orthorhombic InS by HSEsol => volume per atom 23.5 Å³/atom [lab value: volume = 23.29 Å³/atom (diffraction)]
Ni3SnGe (space group Pnma, No. 62) by DFT-r2SCAN => volume per atom 13.8 Å³/atom
RhPdAl2 (space group R-3m, No. 166) by DFT-r2SCAN => volume per atom 13.7 Å³/atom
Si2H2S3 (space group Pnma, No. 62) by HSE06+D3 => volume per atom 18.4 Å³/atom
Hf3Ge2Nb2N4 (space group P-6m2) by DFT-r2SCAN => volume per atom 13.3 Å³/atom
Y4ON3 (space group P4/mmm) by DFT-r2SCAN => volume per atom 14.4 Å³/atom
Hg3O2(SO4) (space group P31) by r²SCAN+rVV10 => volume per atom 14.3 Å³/atom [lab value: volume = 14.37 Å³/atom (diffraction)]
AcI3 (space group P6_3/m, No. 176) by DFT-r2SCAN => volume per atom 43.2 Å³/atom